Computed values

DFT-PBEsol predicts that KGaS2 (I4/mcm) has a lowest optical phonon at the zone centre (negative if imaginary) of 90.89 cm⁻¹, a mean electronic relative permittivity of 4.872, a long-wavelength refractive index (mean over directions) of 2.207 and a birefringence (extraordinary less ordinary index) of 0.294.
MS2 gives HfTaAsP (P63mc) a formation energy of -0.86 eV per atom.
r²SCAN+SOC predicts that TaAu (Cmme) has a volume of 17.5 Å³ per atom.
DFT-HSE06 predicts that NaBiHf2O6 (Imm2) has a calculated smallest direct gap of 4.600 eV.
PET-MAD-S 1.6 (machine-learned potential) predicts that HfPt2Au (I4/mmm) (+1% biaxial strain in the (001) plane, other dimensions held) has a lowest optical phonon at the zone centre (negative if imaginary) of 104.4 cm⁻¹.
TM gives PbCdSSe (P3m1) a calculated smallest direct gap of 1.496 eV.
DFT-HSE06 gives CsRb3TlBr5 (P1) a shear modulus (Hill average) of 6.11 GPa, a Young's modulus (Hill average) of 15.67 GPa, a highest zone-centre vibration of the computed cell of 96.69 cm⁻¹, an energy of mixing from Cs4TlBr5 and Rb4TlBr5 in the I4 structure of 3.495 meV/atom, a Poisson's ratio (Hill average) of 0.282 and a longitudinal speed of sound in a polycrystal of 2.295 km/s.
TPSSh predicts that Mg2In2IBr3Cl2 (Fmmm) has a volume of 29.2 Å³ per atom.
DFT-r2SCAN gives CsYHgBr6 (P312) a mean electron effective mass of 0.81 electron masses.
PET-OMAD-S+D3(BJ) (machine-learned potential) predicts that rutile stannic oxide (P42/mnm) (+1% biaxial strain in the (100) plane) has an energy relative to the unstrained cell of 1.704 meV/atom and a mean in-plane stress, positive in tension of 2.412 GPa.
DFT-HSE06 predicts that InLa2Zn3Al4 (P-4m2) has a calculated band gap of 0.00 eV.
DFT-PBEsol predicts that IrRu3 (P63/mmc) has a resistivity from phonons at 300 K (in the basal plane) of 7.490 μΩ cm, a resistivity from phonons at 300 K (along c) of 5.922 μΩ cm, an electron-phonon coupling constant λ of 0.401 and an electrons' mean free path at 300 K of 8.237 nm.
r²SCAN+D3(BJ) gives Al4HfZrN4 (P2/m) (remark: doubtful: the k-mesh, or the interpolation on it, may be too coarse) a highest zone-centre vibration of the computed cell of 648.5 cm⁻¹.
DFT (LDA) gives NaZn2GaO4 (I-42m) (+2% biaxial strain in the (110) plane) an energy relative to the unstrained cell of 4.477 meV/atom and a mean in-plane stress, positive in tension of 3.125 GPa.
DFT-PBEsol gives TiGaSi (Cmcm) (-2.4% biaxial strain in the (001) plane) (remark: without LO-TO splitting) a highest zone-center phonon frequency of 409 cm⁻¹.
DFT-r2SCAN gives Pb2ZnSSe2 (P3m1) (remark: without LO-TO splitting) a highest zone-center phonon frequency of 288 cm⁻¹.
DFT (LDA) gives Ti3MoCN3 (R3m) a density of states within about 0.2 eV of the Fermi level of 0.416 states/eV per atom.
DFT-HSE06 gives elpasolite Cs2KAlF6 a calculated smallest direct gap of 9.001 eV.
PET-OMat-S (machine-learned potential) gives antifluorite lithia a volume of 8.3 Å³ per atom. Measurements on it find a volume of 8.26 Å³/atom (diffraction).
optB88-vdW gives NiSi (Pmmn) (on the lattice of NiAl) a density of states within about 0.2 eV of the Fermi level of 0.281 states/eV per atom and a mean Fermi velocity of 4.542 10⁵ m/s.
PET-OMAD-S (machine-learned potential) predicts that InHCl (I4/mmm) (remark: doubtful: it relaxed to a cell whose proportions differ from the given one's by over 8%; without LO-TO splitting) has a highest zone-center phonon frequency of 4123 cm⁻¹.
DFT-r2SCAN predicts that PbZn4Te3Se2 (C2/m) has a lowest optical phonon at the zone centre (negative if imaginary) of -77.98 cm⁻¹.
DFT-PBEsol gives Mg4IrCu (I422) a lowest optical phonon at the zone centre (negative if imaginary) of 96.84 cm⁻¹.
LAK predicts that BeOsSn (I4mm) has a volume of 14.7 Å³ per atom.